With DFT-PBEsol, we obtain for Ge7S3Se4 (R3m) (R3m order with 43% unlike pairs) a formation enthalpy of -0.26 eV atom⁻¹. With DFT-PBE, we obtain for GeZrSi2O8 (I-4m2, tetragonal) a V/N of 10.5 A^3/atom. With DFT-PBE, we obtain for Ta2NbCo9 (P4/mmm, tetragonal) a V/N of 12.0 A^3/atom. With DFT-PBE, we obtain for PtNiGe2 (Pmc21, orthorhombic) (ε_biax = -2.4% in the (001) plane, all other strains zero) an average nearest-neighbor distance of 2.397 Å, a shortest Ge–neighbor distance in the first coordination shell of 2.376 Å and a longest center-to-vertex distance in the Ge coordination polyhedron of 2.892 Å. Calculations on Mn2CoO3 (P-3m1, trigonal) with revPBE yield a net magnetization of 0.00 μ_B/atom. Calculations on Sc2InN3 (P-3m1) (-2% uniaxial strain along [0001]) with r2SCAN+D3(BJ) yield a relative permittivity εr (electronic contribution, averaged over directions) of 8.350, a zero-frequency electronic refractive index (directional average) of 2.890 and a Δn (ne − no) of -0.084. Experiment gives Ga2O3 (β, monoclinic, C2/m) a formation enthalpy of -1089.1 kJ/mol. Calculations on corundum-type gallium(III) oxide with PBEsol+D3(BJ) (remark: doubtful: it includes the strain energy of another functional's geometry) yield a formation enthalpy of -2.01 eV atom⁻¹. With CHGNet 0.3.0 (machine-learned potential), we obtain for orthorhombic-I hafnia (Pbca, orthorhombic) (-0.8% equibiaxial strain in (001)) a total energy per atom referenced to zero strain of 1.695 meV atom⁻¹ and a ⟨σ∥⟩ (tension positive) of -2.928 GPa. Experiment gives AlAs (F-43m) a shear modulus of 44 GPa, a Young's modulus of 116 GPa, a C11 of 120 GPa, a C12 of 57.5 GPa (zincblende) and a C44 of 57.2 GPa (zinc blende, 300 K). With DFT-r2SCAN, we obtain for cubic aluminum arsenide a Hill shear modulus of 44.80 GPa, a VRH-averaged elastic modulus E of 112.4 GPa, a stiffness matrix element C11 of 117.0 GPa, a stiffness matrix element C12 of 56.06 GPa and a stiffness matrix element C44 of 57.97 GPa. With DFT-PBEsol, we obtain for a sheet of W2MoS6 (+0.8% uniaxial strain in its plane, at right angles to a shortest lattice vector) a total energy per atom referenced to zero strain of 0.684 meV atom⁻¹ and a uniaxial membrane stress (negative in compression) of 1.121 N/m. In the lab, MoAl5 (P6322) shows a volume of 15.43 Å³/atom (diffraction). Calculations on MoAl5 (P6322, hexagonal) with DFT-PBE yield a V/N of 15.5 A^3/atom. In the lab, HfSe2 (P-3m1) at ambient pressure shows a density of 7.46 g/cm³. Calculations on hafnium diselenide (P42/nmc, tetragonal) (under 0.5 GPa) with DFT-PBE yield an a of 4.602 Å, a c lattice constant of 6.736 Å, a ρ_calc of 7.834 g/cc, an average nearest-neighbor distance of 2.670 Å, a shortest Hf–neighbor distance in the first coordination shell of 2.670 Å and a longest center-to-vertex distance in the Hf coordination polyhedron of 2.670 Å. With PBE+U, we obtain for GdNi5Pb (P63/mmc, hexagonal) a formation enthalpy of -0.20 eV atom⁻¹. In experiments on PdSe2 (Pbca), the volume is 21.20 Å³/atom (diffraction). With DFT (LDA), we obtain for cubic palladium diselenide a V/N of 18.9 A^3/atom. Calculations on Fe3Co5 (Pm) with EAM (force field) (remark: doubtful) yield an incompressibility of 191 GPa. With DFT-r2SCAN, we obtain for an atomically thin sheet of nickel(II) oxide a theoretical electronic band gap of 0.00 eV.